Simulation summary

r2SCAN+rVV10, averaged at 300 K gives AgGaTeSe in Pna2₁ a mean hole mass of 0.86 mₑ. r²SCAN predicts that LiDyTi2O6 in Pmc21 has a formation energy of -3.39 eV/atom. r²SCAN predicts that ThSb (thorium monoantimonide) in Pm3̄m has a computed band gap of 0.00 eV. r²SCAN predicts that MoO3 in Ama2 has a formation energy of -2.05 eV/atom. Experiment gives MoO3 (Pnma) a formation enthalpy of -180 kcal/mol. HSE06 predicts that Na₂(NO₃)Cl in Pnma has a computed band gap of 5.32 eV. r²SCAN gives Heusler Pd₂MnSn a largest atomic moment of 4.21 μB, a magnetisation of 0.78 T and a size of the spin polarisation at Fermi level of 10 %. When Pd2MnSn (Fm-3m) is measured, the ordered moment is 4.23 μB (for Mn, magnetic and neutron diffraction study) and the saturation moment per atom is 1.05 μB (ground state). r²SCAN predicts that Ca2TiO4 in Pbca (remark: without LO-TO splitting) has a highest zone-center phonon of 813 cm-1. Boltzmann equation in PET-OMat, on a structure that the potential relaxed and DFT didn't gives Ce₃N₄ in R3̄m (temperature: 300) a share of the lattice thermal conductivity that is tunnelling between modes at 300 K by the Boltzmann equation in a learned potential of 10 %, a share of the heat-carrying phonons' scattering that is by four-phonon collisions at 300 K by the Boltzmann equation in a learned potential of 8 % and a free path beyond which half of the heat is carried at 300 K by the Boltzmann equation in a learned potential of 15.9 nm. r2SCAN, from the optical spectrum gives SrMg₃Pd in P4/mbm a plasma energy of the free electrons of 4.44 eV. r²SCAN gives UTaB₄ in P6/mmm a formation energy of -0.78 eV/atom. r²SCAN predicts that Li₂Sc₃O₅ in C2/m has a width of the clear window above the lowest plasmon of 3.30 eV, a width of the hyperbolic range of photon energy of 0.31 eV, a chroma C* of 47, a lightness L* of 50, a redness a* of 24 and a yellowness b* of 41. r²SCAN gives Na2BaUOS4 in Pm a formation energy of -1.86 eV/atom. isotropic Eliashberg theory in PBEsol gives LuGe₃ in Cmcm a superconducting temperature by isotropic Eliashberg theory of 1.2 K. HSE06 gives NaCaInSb₂ in Cmc2₁ a volume of 29.2 Å³/atom. r²SCAN gives Pa₃Ir in I4̄2m a volume of 23.0 Å³/atom. r²SCAN predicts that Sn₂Te₃I₄ in P3̄m1 has a hole mass in the heaviest direction of 9.52 mₑ, a holes' distance to the next band at their edge of 0.34 eV, an electrons' least distance to the next band, among the states near their edge of 0.40 eV, a holes' least distance to the next band, among the states near their edge of 0.09 eV and a mean electron mass within the layers in r2SCAN of 0.22 mₑ. GGA-PBEsol predicts that V7Pt in Pm-3 has a phonon-limited resistivity at 300 K along the best direction of 57.19 μΩ cm, a ratio of the highest to the lowest resistivity by direction of 1.00, a phonon-limited resistivity at 77 K by Ziman's formula of 6.10 μΩ cm, a rise of the phonon-limited resistivity with temperature at 300 K of 0.38 % per K, a Drude lifetime of the electrons at 300 K of 6.3 fs and a plasma energy in PBEsol of 3.69 eV. r2SCAN+rVV10 predicts that Th₃N₄ (thorium(IV) nitride) in R3̄m (remark: without LO-TO splitting) has a highest zone-center phonon of 545 cm-1. GGA-PBEsol gives Li₂CaGe₂ in R3̄m a logarithmic mean energy of the phonons that couple of 15.8 meV and a product of λ and the phonons' mean square energy of 115 meV². r²SCAN predicts that Tl₂Te₃ (dithallium tritelluride) in C2/c has a density of 7.55 g/cm³, an energy above competing phases of -6 meV/atom and a cohesive energy of 2.43 eV/atom. When Tl2Te3 (monoclinic, Cc) is measured, the density is 7.988 g/cm³ (X-ray density, X-ray diffraction). r²SCAN predicts that Ba₆PdPt in P312 has a volume of 52.3 Å³/atom. r²SCAN gives HfZrO₄ (HZO) in P2₁2₁2 a static dielectric constant of 23.9. Experimentally, Hf0.5Zr0.5O2 (alloy, mixed orthorhombic/tetragonal) has a static permittivity of 36 (298 K, 10 nm ALD film, oxygen-rich (10 s ozone dose), 1 kHz, zero bias, small-signal capacitance). r²SCAN predicts that MgIrH4 in P4/mmm (remark: the magnetic order is undecided) has a magnetic moment of 0.09 μB/atom. r2SCAN with independent particles and HSE06's gap gives SbI (antimony monoiodide) in C2/m a spread of the onset of absorption between polarisations of 0.55 eV.